| compound | space group | system | method | remark | result | experimental value |
|---|---|---|---|---|---|---|
| AlB3N4 | Imm2, No. 44 | - | PBE+D3 | - | electron effective mass m* 0.65 m0 | - |
| alpha-Rh2O3 | - | biaxial ε_∥ = +0.8%, (0001) plane | r2SCAN | - | min. optical phonon freq. at Γ (imag. as negative) 199.8 cm^-1 | - |
| lead tin oxide PbSnO2 | Pma2, No. 28 | - | LDA | - | electron effective mass m* 0.32 m0 | - |
| WSSe | - | two-dimensional (2D) nanosheet | LDA | doubtful | E_vac − E_CBM 3.66 eV | - |
| Mg2SnSiN4 | I-4 | +2% biaxial strain in the (001) plane, other dimensions held | PET-OMAD-S (machine-learned potential) | - | elastic strain energy 9.264 meV per atom; half-trace of the in-plane stress tensor (compression negative) 5.780 GPa | - |
| Nb3AsP2 | C2, No. 5 | - | PET-OMAD-S (machine-learned potential) | - | G_Hill 87.02 GPa; aggregate Young's modulus Y (VRH) 223.0 GPa; isotropic Poisson ratio (VRH) 0.281; polycrystalline longitudinal sound velocity 6.328 km s⁻¹; aggregate shear-wave velocity V_S 3.492 km s⁻¹; Debye characteristic temperature from elastic data 458.6 K | - |
| w-BN | P63mc | - | non-SCC DFTB (tight binding) | - | directionally averaged hole effective mass (harmonic mean) 0.801 m0 | - |
| CaTi2Sn2 | P4/nmm | - | SevenNet-0 (machine-learned potential) | - | min. optical phonon freq. at Γ (imag. as negative) 37.36 cm^-1 | - |
| BAl3As4 | Amm2, No. 38 | - | GFN1-xTB (tight binding) | - | atomic volume 19.5 A^3/atom | - |
| Cs4BiNbCl12 | R-3m | - | HSE06@PBE | - | calculated E_gap 1.88 eV | - |
| hafnium titanium germanide HfTiGe2 | Amm2, No. 38 | - | MS2 | doubtful: it includes the strain energy of another functional's geometry | ΔE_f -0.54 eV atom⁻¹ | - |
| NbRe3S4Se4 | Pm, No. 6 | - | PBE+D3(BJ) | - | ρ_calc 8.121 g/cm^3; average nearest-neighbour interatomic distance 2.435 Å; unit-cell parameter a 5.661 Å; unit cell dimension b 3.158 Å; unit-cell parameter c 12.53 Å; β (conventional cell) 90.69 deg | - |
| indium gallium aluminum phosphide InGaAlP3 | Imm2, No. 44 | biaxial ε_∥ = -1%, (001) plane | PBE0@PBE | - | calculated E_gap 2.82 eV | - |
| hafnium vanadium oxide HfVO4 | P21, No. 4 | ferromagnetic order | LDA | - | total magnetic moment per atom 0.17 μ_B/atom | - |
| NiAs-type MoN | - | +1.6% biaxial (11-20) strain at constant perpendicular cell length | PBEsol | - | calculated E_gap 0.00 eV | unstrained MoN (P63mc): band gap 0 eV (a metal, no gap) |
| Ta2As3P | Cm, No. 8 | uniaxial [001] strain of +2%, laterally clamped | PET-OMat-S (machine-learned potential) | - | min. optical phonon freq. at Γ (imag. as negative) 116.9 cm^-1 | - |
| manganese telluride MnTe | P63/mmc, No. 194 | P = 3 GPa | PBEsol | - | change in cell volume -7.131 % | - |
| intermetallic ThRh2 | P63/mmc, No. 194 | P = 3 GPa | r2SCAN | - | unit-cell parameter a 4.678 Å; unit-cell parameter c 5.881 Å; ρ_calc 13.04 g/cm^3; average nearest-neighbour interatomic distance 2.781 Å; d_min(Rh–first shell) 2.701 Å; longest center-to-vertex distance in the Rh coordination polyhedron 3.075 Å | ThRh2 (Ni2In type, P63/mmc) at ambient pressure: a = 4.629, c = 5.849 Å |
| zincblende SiGe | F-43m, No. 216 | - | GFN1-xTB (tight binding) | - | G_Hill 39.03 GPa; aggregate Young's modulus Y (VRH) 100.0 GPa; single-crystal elastic constant C11 114.3 GPa; single-crystal elastic constant C12 57.34 GPa; single-crystal elastic constant C44 48.20 GPa | - |
| chromium molybdenum boride CrMoB8 | C2/m, No. 12 | - | PBEsol | - | ΔE_f -0.26 eV atom⁻¹ | - |
| Ge2BiGaTe5 | R3m, No. 160 | P = 3 GPa | rev-vdW-DF2 | - | atomic volume 27.4 A^3/atom | - |
| titanium platinum silicide TiPt3Si4 | Pm, No. 6 | - | PET-MAD-S 1.6 (machine-learned potential) | - | bulk elastic modulus 152 GPa | - |
| Pb3Si | P3m1 | - | PBEsol | without LO-TO splitting | maximum zone-center phonon frequency (no LO-TO splitting) 256 cm^-1 | - |
| gallium aluminum antimonide GaAl2Sb3 | P3m1, No. 156 | - | AM05 | - | calculated smallest direct gap 0.510 eV | - |